We ran GW (G₀W₀@PBEsol) on antifluorite Na$_2$S (+2% biaxial strain parallel to (001), zero out-of-plane strain) and found that its calculated band gap is 4.04 eV.
Measurements on unstrained MgO (Fm-3m) find a band gap of 7.8 eV. When MgO (-1.5% biaxial strain parallel to (001), zero out-of-plane strain) is calculated with vdW-DF-cx, the calculated band gap is 4.71 eV.
When IrAsSe (space group No. 198) is calculated with HSE06, the calculated band gap is 2.03 eV.
We ran r²SCAN+SOC on NaNCSe (space group No. 160) and found that its calculated band gap is 3.46 eV.
When antifluorite Na$_2$Te (+0.8% strain applied along the [110] axis) is calculated with PBEsol, the calculated band gap is 2.00 eV.
When cristobalite-type BPO4 (space group I-4) (+0.5% biaxial strain in the (001) plane) is calculated with PBEsol, the calculated band gap is 7.32 eV.
We ran PBE0 on marcasite FeS2 (space group Pnnm) (at 15 GPa) (remark: doubtful: the step to a band edge, which was taken from another method's bands, may not hold here) and found that its calculated band gap is 2.83 eV.
Experimentally, unstrained SrO (Fm-3m) has a band gap of 5.8 eV. When rock salt SrO (under biaxial strain of +0.5% in the (111) plane) is calculated with GW (G₀W₀@PBE), the calculated band gap is 4.89 eV.
We ran HSE06@PBE on GaBPSb (space group No. 156) (under 6 GPa pressure) and found that its calculated band gap is 1.22 eV.
When BaHgO$_2$ (space group No. 166) is calculated with r²SCAN, the calculated band gap is 2.75 eV.
We ran r²SCAN on WTaC$_2$ (space group No. 44) (cell parameters taken from WMoC$_2$) and found that its calculated band gap is 0.00 eV.
When Li$_2$CN$_2$ (space group No. 139) is calculated with PBE, the calculated band gap is 3.73 eV.
We ran revPBE on Ta$_3$TiC$_4$ (space group No. 123) and found that its calculated band gap is 0.00 eV.
When B1 KH is calculated with HSE06@PBE, the calculated band gap is 4.48 eV.
We ran HSEsol on BeZnS$_2$ (space group No. 115) (-3.6% axial strain along [100] at fixed cross-section) and found that its calculated band gap is 3.60 eV.
Experiment gives SrSe (Fm-3m) a band gap of 3.81 eV (NaCl type, single crystal, 2 K, indirect, X conduction band to Γ valence band). We ran HSE06@PBE on rock salt SrSe (space group No. 225) and found that its calculated band gap is 3.07 eV.
Experiment gives Al0.5In0.5N (alloy, wurtzite, P63mc) an optical gap of 2.56 eV (film, sputtered on sapphire, degenerate n-type 10^20-10^21 cm-3, Burstein-Moss shifted). We ran PBEsol on InAlN$_2$ (space group No. 122) and found that its calculated band gap is 1.37 eV.
When KZnSb (space group P-6m2) is calculated with HSE06@PBE, the calculated band gap is 1.23 eV.
Experiment gives BP (zinc blende, F-43m) a band gap of 2.0 eV. We ran PBE+D3(BJ) on wurtzite BP (space group No. 186) and found that its calculated band gap is 0.95 eV.
As measured, unstrained SiC (3C, F-43m) has a band gap of 2.2 eV (bulk). When zinc blende SiC (+1.6% strain applied along the [110] axis) is calculated with HSE06@PBE, the calculated band gap is 2.12 eV.
Experiment gives CaS (Fm-3m) a band gap of 4.4 eV (indirect). We ran GW (G₀W₀@PBE) on rock-salt CaS (space group Fm-3m) and found that its calculated band gap is 4.02 eV.
In the lab, GaAs (F-43m) shows a band gap of 1.43 eV (bulk). When GaAs is calculated with GW (G₀W₀@PBE), the calculated band gap is 1.31 eV.
When InAl$_2$As$_3$ (space group No. 156) is calculated with GW (G₀W₀@PBE), the calculated band gap is 1.57 eV.
Experimentally, CaSe (NaCl structure, Fm-3m) at ambient pressure has a band gap of 3.85 eV (2 K, indirect, X-Gamma). When rock-salt CaSe (space group Fm-3m) (at 1 GPa) is calculated with GW (G₀W₀@PBE), the calculated band gap is 3.52 eV.
We ran GW (G₀W₀@PBEsol) on ScInN$_2$ (space group No. 115) and found that its calculated band gap is 2.13 eV.
Measurements on CaO (Fm-3m) find a band gap of 6.9 eV (direct, from optical data). When rock-salt CaO (space group Fm-3m) is calculated with LDA, the calculated band gap is 3.43 eV.
When TaRu3 (space group Pm-3m) is calculated with r²SCAN, the calculated band gap is 0.00 eV.
When GeO2 (P42/mnm) is measured, the band gap is 4.68 eV (rutile). When rutile GeO$_2$ (space group No. 136) is calculated with PBEsol, the calculated band gap is 1.56 eV.
When Cs2AgSbCl6 double perovskite (space group Fm-3m) is calculated with PW91, the calculated band gap is 1.30 eV.
In experiments on unstrained La2O3 (P-3m1), the band gap is 6.0 eV. When hexagonal La2O3 (space group P-3m1) (+1% uniaxial strain along [11-20], other dimensions held) is calculated with HSE06@PBE, the calculated band gap is 5.70 eV.
When AlBN$_2$ (space group No. 115) is calculated with HSE06@PBE, the calculated band gap is 4.45 eV.
Experimentally, BN (cubic, F-43m) at ambient pressure has a band gap of 6.0 eV. We ran GW (G₀W₀@PBE) on BN (space group F-43m) (at 8 GPa) and found that its calculated band gap is 6.18 eV.